Computed values

r2SCAN0 gives S substituting for O (site 1 of 4) in BaH2Cu3V2O10 in C2/m (1 in 20) (remark: not the ground state; doubtful) a calculated largest eigenvalue gap in the neighborhood of the Fermi level of 3.702 eV, a calculated highest occupied to lowest unoccupied eigenvalue gap of 3.702 eV, a total spin moment ms of the cell of 2 μ_B and a maximum atom-resolved spin moment of 0.816 μ_B. hybrid DFT (HSE06) predicts that tetragonal Ca₃PClI₂ in P4/mmm, tetragonal has an elastic stiffness coefficient c44 of 15.81 GPa, a Poisson's ratio νH in the Hill approximation of 0.234, a longitudinal sound velocity vl (polycrystalline) of 4.455 km/s, a polycrystalline transverse sound velocity of 2.626 km/s and a Debye temperature ΘD from the average sound velocity of 274.1 K. SevenNet-l3i5 (machine-learned potential) predicts that monoclinic Nb₂CrMn₃Ru₆ in C2/m, monoclinic has a volume of 14.4 A^3/atom. AK13 gives alpha-quartz SiO2 in P3221 a calculated largest eigenvalue gap in the neighborhood of the Fermi level of 8.471 eV and a calculated highest occupied to lowest unoccupied eigenvalue gap of 8.471 eV. In the lab, it shows an optical gap of 8.5 eV (the onset of absorption, not the exciton's peak, at 80 K, by optical absorption, on a single crystal). PET-OMAD-S (machine-learned potential) gives orthorhombic Li₂Sr₂AsP in Pmc2₁, orthorhombic a volume of 21.7 A^3/atom. r2SCAN+rVV10 predicts that tetragonal TaRu₃IrCo₃ in P-4m2, tetragonal has a DOS near EF (about ±0.4 eV) of 1.085 states/eV per atom. vdW-DF predicts that monoclinic In₈Sn₃(100) in C2/m, monoclinic (film 10.2 angstroms in thickness) has a work function Φ of 3.66 eV. hybrid DFT (HSE06) predicts that ZrNi2Sb in P63/mmc has a DOS near EF (about ±0.4 eV) of 0.450 states/eV per atom. HISS predicts that trigonal HgAsP(11-20) in P3m1, trigonal (film 5.2 angstroms in thickness) has an EA of 3.66 eV. HSE06+D3(BJ) gives rhombohedral Sc₃CF₃ in R-3, rhombohedral (remark: doubtful: it includes the strain energy of another functional's geometry) a formation energy from the elements of -2.63 eV atom⁻¹. DFT (LDA) predicts that tetragonal KNaMoO₂F₄(100) in P4/nmm, tetragonal (film 12.0 angstroms in thickness) (remark: doubtful: the cells may differ in a second way, such as a distortion that only some of them made, so their differences needn't come from the stated change) has an EA of 4.26 eV. PET-OMat-S (machine-learned potential) predicts that rhombohedral CsRb₂Ag₃AsP in R3m, rhombohedral has a formation energy from the elements of -0.35 eV atom⁻¹. DFT (LDA) predicts that monoclinic In₃SbS₆(010) in P2₁/m, monoclinic (film 5.8 angstroms in thickness) has a calculated bandgap energy of 0.60 eV. DFT (r2SCAN) predicts that monoclinic In₆P₂As₃Sb(110) in P2/m, monoclinic (film 10.3 angstroms in thickness) has an ionization energy of 4.43 eV. HISS gives phosphorus substituting for sulfur (P_S) in tetragonal AgCu₂TiS₄ in I-42m, tetragonal (sublattice concentration 1/16) a DOS near EF (about ±0.4 eV) of 0.329 states/eV per atom. WC gives cubic Mn₃Pt in Pm-3m, cubic a magnetic moment per atom of 0.45 μB per atom. DFT-PBEsol predicts that a (110) surface slab of Pd₄AuCu (~12 Å thick, outermost Au replaced by Ag) has a DOS near EF (about ±0.2 eV) of 1.366 states/eV per atom. DFT (LDA) gives the (001) surface of KHgSe in C2/m (21.7 Å film) an EA of 2.83 eV. OFR2 gives arsenic substituting for silicon (As_Si) (site 5 of 5) in trigonal CoPtNi₂Si₅ in P3m1, trigonal (sublattice concentration 1/20) a DOS near EF (about ±0.4 eV) of 0.388 states/eV per atom. DFT (r2SCAN) gives orthorhombic GeSi₃ in Pmmn, orthorhombic a volume of 20.7 A^3/atom. DFT (r2SCAN) predicts that a neutral vacant nickel site (Va_Ni) (4-fold site) in tetragonal Y₂RuNi₃Ga₄ in P-4m2, tetragonal (30 atoms per supercell) has a mean outward displacement of first-shell atoms from the defect site of -0.089 Å and a maximum displacement of a host atom from its unrelaxed position of 0.226 Å. DFT-PBEsol predicts that tetragonal Am₂AsP in P4/mmm, tetragonal has a DOS near EF (about ±0.4 eV) of 2.165 states/eV per atom, a spin polarization near the Fermi level of 95.13 %, a GH of 47.95 GPa, a Young's modulus (Voigt–Reuss–Hill average) of 119.6 GPa, a maximum atom-resolved spin moment of 5.801 μ_B and a ΔE_mix vs. Fm-3m AmP and Fm-3m AmAs of 13.08 meV atom⁻¹. hybrid DFT (HSE06) gives tetragonal Ni₃ZnAl₂(110) in P4/mmm, tetragonal (film 4.1 angstroms in thickness) (remark: doubtful) a work function Φ of 4.60 eV. r2SCAN+rVV10 gives neutral platinum on the iron site (Pt_Fe) in orthorhombic Fe₂Pt₃Ni₃ in Pmmm, orthorhombic (32-atom simulation cell, with respect to the elemental phases) (remark: doubtful: it includes the strain energy of another functional's geometry) a formation energy E_f of 0.81 eV.